Calculated properties

MoVTe4 in Cm, #8, two-dimensional (2D) nanosheet, 3 layers; vdW-DF2 (remark: doubtful); work function Φ: 4.86 eV
SrCa3Pd2Ni2As8 in Cm, #8; MACE-MPA-0 (machine-learned potential); compression modulus: 68 GPa
MnCo4Ni4, (100)-oriented film, about 11 Å thick (on the ordered crystal's own axes), with Pt for the outermost Ni; HSE06; work function Φ: 4.52 eV
InB3N4 in P3m1, #156, neutral vacant nitrogen site (Va_{N}) (site 1 of 4), 32-atom cell, from the pure elements; r2SCAN+D4; E_f: -1.65 eV
RuAsSe in P2_1/c, #14, (010) face, 9.1 Å film; HISS (remark: doubtful: it includes the strain energy of another functional's geometry); surface energy σ: 1.28 J m⁻²
Mg2PtSn in P6_3/mmc, #194; r²SCAN; volume: 19.5 Å^3/atom
Cd2BiAsO6 in Cmc2_1, #36, neutral cadmium interstitial (Cd_{i}), 40-atom cell, from the pure elements; LDA (remark: doubtful: it includes the strain energy of another functional's geometry); E_f: 2.18 eV
Mg4Au3In in R-3m, #166, (10-10) face, 4.1 Å film; r²SCAN; DOS near EF (about ±0.2 eV): 0.463 states/eV per atom
TiSn2S6 in P-31m, #162; LDA (VWN) (remark: doubtful: it includes the strain energy of another functional's geometry); formation energy referenced to the P-3m1 phases of SnS2 and TiS2: 94.06 meV atom⁻¹
MgIr2O6 in P4_2/mnm, #136, (001) face, 13.9 Å film; PBEsol; surface energy σ: 2.48 J m⁻²
Heusler MnFe2Si, palladium-on-silicon substitution (Pd_{Si}), 1 in 8; PBEsol+DMFT; maximum PM-phase persistent d-shell moment: 2.868 Bohr magnetons; largest unscreened (instantaneous) d-shell local moment: 3.178 Bohr magnetons
In2Ga2PAs3 in Amm2, #38, aluminum-on-indium substitution (Al_{In}), 1 in 8; SevenNet-l3i5 (machine-learned potential); substitution energy: -0.60 eV
MgTi2Mo in P4/mmm; PET-OMAD-S (machine-learned potential); formation energy: -0.02 eV per atom
TiTa2Ru5Al2 in P4/mmm, #123, iron-on-ruthenium substitution (Fe_{Ru}) (next to 8 Al), 20% Fe; HSE06; DOS near EF (about ±0.4 eV): 0.187 states/eV per atom
ZrVCo in Imma, #74; r²SCAN; calculated density: 7.465 g/cc; avg. NN distance rNN: 2.618 Å; unit-cell parameter a: 4.886 Å; unit-cell edge length b: 5.196 Å; unit-cell parameter c: 7.048 Å; mean interatomic distance between vanadium and its 15 nearest neighbouring atoms: 3.037 Å
AgBiSF2 in Cmcm, P substituting for S, 1 in 6; r²SCAN; total spin moment ms of the cell: 1 Bohr magnetons; highest spin moment of any atom: 0.397 Bohr magnetons
Ti6Ir7Al16 in Fm-3m, #225; r²SCAN; unit-cell parameter a: 12.08 Å
cubic Hf3N4; HSE06; calculated max. energy gap near EF: 1.954 eV; calculated gap between the highest occupied and lowest unoccupied levels: 1.954 eV [lab value: band gap 1.8 eV (at an unstated temperature, by x-ray absorption and emission)]
TlMnAsI6 in P312, #149, (11-20) face, 14.6 Å film; HSE06; calculated band-gap energy: 2.47 eV
Ta3NbC5 in Cm, #8; r²SCAN; calculated band-gap energy: 0.00 eV
Pd2PtSn2 in Cmc21, (100) surface, 8.6 Å film; PBEsol; work function Φ: 4.66 eV
ScMn4P2 in P42/mnm; r2SCAN+rVV10 (remark: doubtful: it includes the strain energy of another functional's geometry); formation energy: -0.56 eV per atom
Cr2Se2ClI in Pmm2, #25, two-dimensional (2D) nanosheet, 1 layer; LDA (remark: doubtful: it includes the strain energy of another functional's geometry); formation energy: -0.66 eV per atom
HfZr2S2Se4 in Cm; r2SCAN+D3(BJ); formation energy: -1.67 eV per atom
ScRhCoIn in F-43m, (110) surface, 6.6 Å film; r²SCAN; work function Φ: 4.15 eV
SrCaAuP in Cm, #8; r²SCAN; Debye temperature from elastic constants: 172.2 K
Co3Si in P6_3/mmc, #194, tungsten-on-cobalt substitution (W_{Co}), 1 in 18; r2SCAN+rVV10; DOS near EF (about ±0.4 eV): 0.985 states/eV per atom
NbRhNi in Amm2, #38, (100) face, 17.3 Å film; r²SCAN; surface energy σ: 2.47 J m⁻²
brookite TiO2; HSE06; calculated smallest direct gap: 3.795 eV [lab value: band gap 3.2 eV (brookite)]
Ta2Mo5 in R-3m, #166, (10-11) face, 11.4 Å film; r2SCAN+SOC; surface energy σ: 3.45 J m⁻²
GeSiC in P1, #1, neutral silicon on the carbon site (Si_{C}) (site 4 of 4), 48-atom cell; r²SCAN; DOS near EF (about ±0.4 eV): 0.135 states/eV per atom
Nb2Co3Zn2 in R-3m, #166, (0001) face, 12.6 Å film; r2SCAN+rVV10 (remark: doubtful: it includes the strain energy of another functional's geometry); surface energy σ: 1.49 J m⁻²